{"compound": "Ge3N4", "space_group": "I-43d", "system": "carbon at the nitrogen position (CN), 6.25% C-doped", "method": "DFT-PBE", "net magnetic moment of the simulation cell (spin only) [μ_B]": 1, "highest spin moment of any atom [μ_B]": 0.365}
{"compound": "TiTaNbC3", "space_group": "Cm", "system": "neutral niobium monovacancy (VNb), in-plane strain: +0.75% biaxial, plane: (10-10), cell size: 24 atoms, μ_i = μ_i(pure element)", "method": "MACE-MPA-0 (machine-learned potential)", "defect formation energy [eV]": 5.38}
{"compound": "tetragonal WO3 (100) surface", "space_group": "P4/ncc", "system": "13.2 Å thick film", "method": "DFT-PBEsol", "average nearest-neighbour interatomic distance [Å]": 1.793, "separation of the film's two opposite outermost atomic planes [Å]": 13.17, "separation of the closest pair of atoms [Å]": 1.700}
{"compound": "WIrO4", "space_group": "P21/c", "method": "DFT (LDA)", "density of states N(E) averaged over approximately E_F ± 0.4 eV [states/eV per atom]": 0.412}
{"compound": "ordered W0.5Mo0.5S2", "space_group": "Pmmn", "method": "MACE-MPA-0+D3(BJ) (machine-learned potential)", "formation energy per atom [eV atom⁻¹]": -0.97}
{"compound": "WSiC2", "space_group": "P3m1", "system": "neutral interstitial copper atom (Cu_i), periodic cell with 36 atoms", "method": "DFT-PBEsol", "density of states N(E) averaged over approximately E_F ± 0.4 eV [states/eV per atom]": 0.313}
{"compound": "BiSb3Te6", "space_group": "Pm", "system": "sheet, 2 layers", "method": "hybrid DFT (HSE06)", "calculated E_g (direct) [eV]": 0.677, "measured": "bulk BiSb3Te6 (alloy, R-3m): band gap 0.17 eV (FTIR absorption edge)"}
{"compound": "Ba2AlAs", "system": "(010) film, thickness: approx. 8 Å, indexing: ordered cell, substitution: In for outermost Al", "method": "DFT (LDA)", "density of states N(E) averaged over approximately E_F ± 0.2 eV [states/eV per atom]": 0.951}
{"compound": "NaMgVO4", "space_group": "Cmcm", "method": "DFT-PBEsol", "cell length a [Å]": 5.602, "b-axis length [Å]": 8.809, "lattice constant c [Å]": 6.767}
{"compound": "Be2TeSe", "space_group": "Cm", "method": "DFT (LDA)", "V/N [A^3/atom]": 19.0}
{"compound": "L12 Pd3Pt", "method": "DFT-PBE", "mass per unit volume [g cm⁻³]": 13.94, "average nearest-neighbour interatomic distance [Å]": 2.788, "cell length a [Å]": 3.943, "average distance from Pd to its 12 nearest neighbors [Å]": 2.788, "average distance from Pt to its 12 nearest neighbors [Å]": 2.788}
{"compound": "anti-Ruddlesden-Popper Sr4Sb2O", "space_group": "I4/mmm", "method": "MACE-MPA-0 (machine-learned potential)", "remark": "without LO-TO splitting", "highest optical phonon frequency at Γ [1/cm]": 258}